Computed values

Compound; Symmetry; System; Functional; Result; expt.
monoclinic SrLaMnSbO6; P21; -; r²SCAN+U; magnetic moment per atom 0.0 Bohr magnetons per atom; -
tetragonal Cu8Ag; I4/mmm; (110) surface plane; r²SCAN; ΔE_ads of undissociated H2O at the r²SCAN level -0.36 eV; -
orthorhombic manganese germanium nitride; Pna21; -; r²SCAN; volume 12 A^3/atom; -
orthorhombic SrAg2SnSe4; I222; -; r²SCAN+rVV10; magnetic moment per atom 0.0 Bohr magnetons per atom; -
cubic perovskite CsCaF3; Pm-3m; -; r²SCAN+rVV10; volume 18 A^3/atom; -
hexagonal Ni5GeSi; P63cm; -; r²SCAN; calculated bandgap energy 0.0 eV; -
Ni3In; Pm-3m; -; r²SCAN; magnetic moment per atom 0.2 Bohr magnetons per atom; -
trigonal ZrNb2Fe9; P3m1; -; r²SCAN; "density 7.90 g/cm^3; energy relative to the most stable decomposition products 22 meV per atom; energy of cohesion 5.09 eV atom⁻¹; DOS at E_F 0.75 per eV per atom"; -
orthorhombic K2CuVTe4; Fddd; -; r²SCAN; volume 34 A^3/atom; -
LiSiB; F-43m; -; HSE; calculated bandgap energy 0.7 eV; -
MoRhP; Pnma; (210) surface; r²SCAN; ΔE_ads of undissociated N2 at the r²SCAN level -0.86 eV; -
orthorhombic strontium indium oxide; Pnma; -; r²SCAN; enthalpy of formation -2.2 eV atom⁻¹; -
SrW31; Fm-3m; -; r²SCAN; enthalpy of formation 0.2 eV atom⁻¹; -
rhombohedral Ni7PdS16; R-3; -; r²SCAN; volume 16 A^3/atom; -
orthorhombic Ti2BN; Cmcm; -; r²SCAN+rVV10; volume 10 A^3/atom; -
trigonal K3Sc(PO4)2; P-3m1; -; r²SCAN+rVV10; volume 14 A^3/atom; K3Sc(PO4)2 (P-3): volume = 13.99 Å³/atom (293 K, diffraction)
rhombohedral HgGa4Sb4Te; R3m; -; r²SCAN; calculated bandgap energy 0.1 eV; -
orthorhombic magnesium selenate; Cmcm; -; r²SCAN, averaged at 300 K, over all directions; mean hole effective mass m_h* 2.35 m0; -
tetragonal Tb2MgPd2; P4/mbm; -; r²SCAN; "density 8.30 g/cm^3; energy relative to the most stable decomposition products -1 meV per atom; DOS at E_F 0.70 per eV per atom"; -
orthorhombic cadmium metatantalate; Pbcn; -; r²SCAN; enthalpy of formation -2.8 eV atom⁻¹; -
chalcopyrite lithium selenoindate; I-42d; -; G₀W₀@r²SCAN (with r²SCAN's spin-orbit coupling added); smallest vertical gap minus band gap by single-shot GW including spin-orbit effects 0.00 eV; -
Dy3Au3P4; I-43d; -; r²SCAN; enthalpy of formation -0.9 eV atom⁻¹; -
hexagonal Ti4C3Bi; P63/mmc; -; r²SCAN; volume 13 A^3/atom; -
tetragonal BaAg2SnS4; I-42m; -; HSE; "calculated E_g (direct) 2.38 eV; calculated band gap with SOC 1.30 eV; density 4.92 g/cm^3; energy relative to the most stable decomposition products -44 meV per atom"; BaAg2SnS4 (orthorhombic, I222): band gap = 1.88 eV (single crystal), density = 5.003 g/cm³ (single crystal, X-ray density)